At the HISS level, the point defect Ta_V (site 1 of 2) in SrNb₂V₂O₁₁ in Cm (1 in every 4 substituted) shows a calculated max. energy gap near E_F of 4.583 eV and a calculated energy gap between occupied and unoccupied states of 4.583 eV. As measured, undoped SrNb2V2O11 (Cm) has a band gap of 2.01 eV (powder, UV-vis diffuse reflectance).

According to MACE-MPA-0 (machine-learned potential), GdAgSi in P6̄2m has a K_0 of 82 GPa.